First-principles data

With r²SCAN+rVV10, we obtain for HI (space group Fm-3m, No. 225) (1.5 GPa) a calculated band-gap energy of 0.00 eV.

Calculations on SnHg2PbS4 (space group Pmmm, No. 47) with DFT-HSE06 yield a calculated band-gap energy of 0.00 eV.

With DFT-HSE06, we obtain for weberite-type NbGd3O7 (space group C2221, No. 20) (shear strain of +4.5% between the [010] and [100] directions) a calculated band-gap energy of 4.15 eV.

With DFT-HSE06, we obtain for HgCu3S3Te (space group P3m1) a calculated band-gap energy of 0.00 eV.

With HSE06+D3, we obtain for Bi4RuCl2 (space group I4/m, No. 87) a calculated band-gap energy of 1.27 eV.

Calculations on HoSH (space group P-6m2, No. 187) with DFT-PBEsol yield a calculated band-gap energy of 0.00 eV.

In the lab, RhSc (CsCl type, Pm-3m) shows a band gap of 0 eV (a metal, no gap). With DFT-PBEsol, we obtain for RhSc (space group P4/mmm, No. 123) a calculated band-gap energy of 0.00 eV.

With DFT-HSE06, we obtain for Li5HCl4 (space group I4/mmm) a calculated band-gap energy of 5.81 eV.

Measurements on unstrained Y2S3 (monoclinic, P21/m) find a band gap of 2.58 eV. With mBJ, we obtain for Y2S3 (space group Fddd, No. 70) (biaxially strained by +2% in the (001) plane) a calculated band-gap energy of 2.69 eV.

With DFT-PBEsol, we obtain for Pd2AsTe (space group P-6m2, No. 187) a calculated band-gap energy of 0.00 eV.

Calculations on RuNi5 (space group Amm2) with DFT-HSE06 yield a calculated band-gap energy of 0.00 eV.

With AM05, we obtain for Ta2Mn3Ge (space group R-3m) (spins parallel) a calculated band-gap energy of 0.00 eV.

Calculations on Au5La (space group P6/mmm, No. 191) with SCAN+rVV10 yield a calculated band-gap energy of 0.00 eV.

With DFT-HSE06, we obtain for Zn2Ag3F7 (space group I4/mmm, No. 139) (8 GPa) a calculated band-gap energy of 3.18 eV.

Calculations on Ga4B3N7 (space group R3m) with HSEsol yield a calculated band-gap energy of 4.02 eV.

Calculations on Ga2PdPtZr2 (space group P-6m2, No. 187) with HSEsol yield a calculated band-gap energy of 0.00 eV.

Experiment gives UB12 (Fm-3m) a band gap of 0 eV (cubic UB12 type, a metal, no gap). Calculations on UB12 (space group Fm-3m) with PBEsol+SOC yield a calculated band-gap energy of 0.00 eV.

Calculations on Na6K3SbAs2O12 (space group I222, No. 23) (lattice fixed to that of Rb3Na6SbAs2O12) with DFT-r2SCAN yield a calculated band-gap energy of 3.57 eV.

In experiments on BiCuS2 (Pnma), the band gap is 1.65 eV (approximate value). Calculations on BiCuS2 (space group R-3m, No. 166) with DFT-HSE06 yield a calculated band-gap energy of 1.07 eV.

Calculations on Zn2BaO3 (space group Immm, No. 71) with DD-RSH-CAM yield a calculated band-gap energy of 4.31 eV.

With WC, we obtain for In2Ba3O5Se (space group P4/mmm, No. 123) a calculated band-gap energy of 0.36 eV.

With DFT-HSE06, we obtain for NiFeZr4As2 (space group Pm, No. 6) a calculated band-gap energy of 0.00 eV.

In experiments on Be3N2 (Ia-3), the band gap is 3.8 eV (film, ellipsometry). Calculations on hexagonal Be3N2 with DFT-HSE06 yield a calculated band-gap energy of 4.66 eV.

Calculations on Al4CuAg2 (space group R3m, No. 160) (biaxially strained by -2% in the (0001) plane) with DFT-r2SCAN yield a calculated band-gap energy of 0.00 eV.